formula	symmetry	measured	functional	cell volume per atom [Å³ per atom]
Pt$_6$Co$_3$Nb$_{20}$Si	Pm	-	DFT (r2SCAN)	16.5
Sb$_2$Se$_2$S	R-3m	-	HSE06+D3	24.5
Nb$_2$SiP$_3$	P-4m2	-	DFT (r2SCAN)	15.1
LiGaO2	I41/amd	LiGaO2 (Pna21): volume 10.75 Å³/atom (diffraction)	r2SCAN+rVV10	8.5